DFT results

At the r²SCAN level, Li2Ca6Fe2N5 (C2/m) shows a largest atom-resolved magnetic moment of 2.31 μB, a μ0M of 0.00 T and an energy gain of the FM state over the most stable alternative spin configuration of -158 meV per magnetic atom. At the r²SCAN level, Sr2CrS3 (P4/nmm) shows a calculated band gap of 0.62 eV. According to the learned potential PET-OMATPES, at its own relaxed structure and not DFT's, Ni6Al2Si (P-62m) has a MLIP-relaxed volume of 11.13 Å³/atom, a formation energy ΔEf with structures relaxed and evaluated by a machine-learned interatomic potential of -0.460 eV/atom and a MLIP energy above competing phases (MLIP-relaxed structures) of 60 meV atom⁻¹. According to PBE, NbVNi (Cmcm) has a net spin moment of 0.00 μB per atom. In the lab, BiNbO4 (Pnna) shows an optical gap of 3.08 eV (at an unstated temperature, by diffuse reflectance, on a polycrystal). At the HSE06 level, bismutocolumbite (BiNbO4) shows a calculated band gap of 4.31 eV. At the PBE level, PrRu2Be3 (P6/mmm) shows a mass density of 7.13 g cm⁻³, an E_hull (compound itself excluded from the hull) of 150 meV atom⁻¹ and an electronic density of states at the Fermi level N(EF) of 0.79 per eV per atom. At the PBE+U level, LiMn2Cr3O8 (R3m) (remark: the magnetic order is undecided) shows a net spin moment of 1.21 μB per atom. When Au4Al (P213) is measured, the volume is 16.59 Å³/atom (diffraction). According to r²SCAN, Au4Al (P4/m) has a cell volume per atom of 18.1 Å³/atom. According to r²SCAN+rVV10, Ge3Mo4S11 (P3) has a cell volume per atom of 21.3 Å³/atom. According to r²SCAN, CoMn2Fe3O8 (Cm) has a net spin moment of 0.50 μB per atom. At the an optimally tuned hybrid (PBE-based) level, Tl2HgZnF6 (R-3) shows a tuned short-range Hartree–Fock exchange fraction of 60.0 % and a Wannier function spread (tuning orbital) of 1.86 Å². According to PBE, MnC2O5 (Fdd2) has a cell volume per atom of 17.7 Å³/atom. At the r²SCAN level, YFeN2 (P4/nmm) shows a cell volume per atom of 13.6 Å³/atom. At the PBE level, TiFeSi (P-62m) (NM calculation) shows a shear elastic modulus of 95 GPa and a Young's modulus E of 243 GPa. At the PBE level, RbNb3O6 (P-62m) shows a net spin moment of 0.00 μB per atom. According to r²SCAN+rVV10, RbLuMnTe3 (Cmcm) has a net spin moment of 0.00 μB per atom. At the r²SCAN level, MnCuGe (R3m) shows a mass density of 6.60 g cm⁻³, an E_coh of 3.66 eV/atom and an electronic density of states at the Fermi level N(EF) of 0.24 per eV per atom. According to r²SCAN, RbMo3O6S2 (C2/m) has a largest atom-resolved magnetic moment of 1.26 μB, a μ0M of 0.00 T and an energy gain of the FM state over the most stable alternative spin configuration of -78 meV per magnetic atom. According to a Pourbaix diagram (r²SCAN+rVV10, with tabulated energies of ions and oxides), CdZnSe2 (I-42d) has a highest energy above the Pourbaix hull at pH 13 for potentials from −0.7 to 0.7 V of 0.71 eV/atom. At the r²SCAN level, BaCu2Ge2 (I4/mmm) shows a cell volume per atom of 20.1 Å³/atom. At the rev-vdW-DF2 level, SnP2Se2S4 (P1) shows a mass density of 3.62 g cm⁻³ and an E_hull (compound itself excluded from the hull) of 19 meV atom⁻¹. According to r²SCAN, Li3PrAs2 (P-3m1) (remark: 4f moments left out) has a net spin moment of 0.00 μB per atom. At the an optimally tuned hybrid (PBE-based, with a spin-orbit correction) level, Cs2Se (Cmce) shows a calculated difference between the minimum direct gap and the fundamental gap with the optimally tuned hybrid functional of 0.07 eV. According to HSE06, AuP (I4/mmm) has a calculated band gap of 0.61 eV. According to PBE, LaIr2SnSi (P4/nmm) has a mass density of 11.02 g cm⁻³, an E_hull (compound itself excluded from the hull) of 100 meV atom⁻¹, an E_coh of 6.07 eV/atom and an electronic density of states at the Fermi level N(EF) of 0.69 per eV per atom. At the r²SCAN level, Nb2WB6 (P6/mmm) shows a mass density of 8.86 g cm⁻³, an E_coh of 6.97 eV/atom and an electronic density of states at the Fermi level N(EF) of 0.33 per eV per atom. At the r²SCAN+rVV10 level, LaBiTe3 (C2/m) shows a cell volume per atom of 35.0 Å³/atom. According to r²SCAN, LiLaSnP2 (P2_1/m) has a formation energy per atom of -0.92 eV/atom. As measured, KCeGeSe4 (monoclinic) has a density of 4.57 g/cm³ (calculated from X-ray cell). At the r²SCAN level, KCeGeSe4 (P2_1) shows a mass density of 4.45 g cm⁻³, an E_hull (compound itself excluded from the hull) of -33 meV atom⁻¹ and an E_coh of 4.04 eV/atom. At the r²SCAN level, Cs3CuO3 (Cmcm) shows a cell volume per atom of 24.9 Å³/atom. According to r²SCAN, Ti4TaNb2Hg (I4/mmm) has a cell volume per atom of 17.4 Å³/atom. According to r²SCAN+rVV10, Ag3HgCl6 (P2_1/c) has a calculated smallest valence-to-conduction band separation at the same k-point of 0.26 eV.